We ran DD-r2SCANH on Ga3AlPAs3 in Pmm2 (+0.75% uniaxial strain along [010]) and found that its theoretical band gap Eg is 1.87 eV.
We ran DFT-HSE06 on Hf3Rh2Cu in P4/mmm (on the lattice of Hf3Co2Cu) and found that its theoretical band gap Eg is 0.00 eV.
When monoclinic ordered Sn₀.₁₂₅Ge₀.₁₂₅Si₀.₇₅ in No. 6 (+2.25% shear deformation between [100] and [001]) is calculated with DFT-PBEsol, the theoretical band gap Eg is 0.00 eV.
When rhombohedral GaCdSbSe in No. 160 is calculated with DFT-HSE06, the theoretical band gap Eg is 1.00 eV.
We ran PBE0 on LaCuO2 in P63/mmc (-0.5% biaxial strain in the (0001) plane) and found that its theoretical band gap Eg is 4.69 eV.
When cubic CuCoRhTa in No. 216 is calculated with OFR2, the theoretical band gap Eg is 0.00 eV.
When beta-WB (under uniaxial strain of +1% in the [001] direction) is calculated with DFT-HSE06, the theoretical band gap Eg is 0.00 eV. Measurements on unstrained WB (β, orthorhombic Bf CrB-type, Cmcm) find a band gap of 0 eV (metallic, no gap).
We ran DFT-HSE06 on MgTiF6 in Fm-3m and found that its theoretical band gap Eg is 6.87 eV.
We ran DFT (LDA) on tetragonal ordered Ga₀.₂In₀.₈N in No. 119 and found that its theoretical band gap Eg is 0.00 eV. Measurements on Ga0.2In0.8N (alloy, P63mc) find a band gap of 0.98 eV (film, 10 K, photoluminescence).
We ran evGW0@r2SCAN on MgHg2Zn3S6 in P3m1 (at 2 GPa) and found that its theoretical band gap Eg is 2.02 eV.
When CdSb-type ZnAs (at a pressure of 16 GPa) is calculated with DFT-PBEsol (remark: doubtful: the gap is so narrow that the bands may be crossed or inverted), the theoretical band gap Eg is 0.05 eV. In the lab, ZnAs (Pbca) at ambient pressure shows a band gap of 0.9 eV (diffuse reflectance).
We ran DFT-PBEsol on tetragonal ordered Hf₀.₂₅Zr₀.₅Ti₀.₂₅O₂ in No. 121 ((001) plane strained biaxially by +2%) and found that its theoretical band gap Eg is 3.35 eV.
We ran GW (G0W0@HSE06) on Ca2SnGeTe4 in P2/m and found that its theoretical band gap Eg is 1.76 eV.
We ran TPSS on monoclinic CsHF in No. 12 and found that its theoretical band gap Eg is 6.09 eV.
We ran DFT-PBEsol on tetragonal Mg₃YCa₂ in No. 123 and found that its theoretical band gap Eg is 0.00 eV.
When tetragonal Sc₄YLa₃Sb₄ in No. 107 (+1.8% shear deformation between [001] and [100]) is calculated with DFT-HSE06, the theoretical band gap Eg is 0.00 eV.